Calculated properties

InSbV₂O₈ (space group P2) | PET-MAD-S 1.6 (machine-learned potential) (remark: without LO-TO splitting) | highest zone-center phonon 940 cm⁻¹
Cu₃SbS₄ (space group P4̄3m) | SevenNet-l3i5 (machine-learned potential) (remark: without LO-TO splitting) | highest zone-center phonon 291 cm⁻¹; vs experimental value: Cu3SbS4 (I-42m): highest zone-centre phonon 344 cm⁻¹ (film, Raman)
wurtzite BeO (space group P63mc), +3.6% shear strain between [0001] and [1-100] | DFT-PBEsol (remark: without LO-TO splitting) | highest zone-center phonon 873 cm⁻¹; vs experimental value: unstrained BeO (bromellite, P63mc): highest zone-centre phonon 1097 cm⁻¹ (Raman)
BiSAt (space group P2₁/m) | HSE06+D3(BJ) (remark: without LO-TO splitting) | highest zone-center phonon 258 cm⁻¹
Ag₂ZnPbTe₄ (space group I4̄2m) | DFT-r2SCAN (remark: without LO-TO splitting) | highest zone-center phonon 177 cm⁻¹
Au₂CdSiS₄ (space group Pmn2₁), keeping the Au₂ZnSiS₄ lattice | DFT-r2SCAN (remark: without LO-TO splitting) | highest zone-center phonon 523 cm⁻¹
CaInN (space group P4/nmm) | DFT-HSE06 (remark: without LO-TO splitting) | highest zone-center phonon 659 cm⁻¹
Mg2YAs2 (space group P-3m1) | DFT-PBEsol (remark: without LO-TO splitting) | highest zone-center phonon 285 cm⁻¹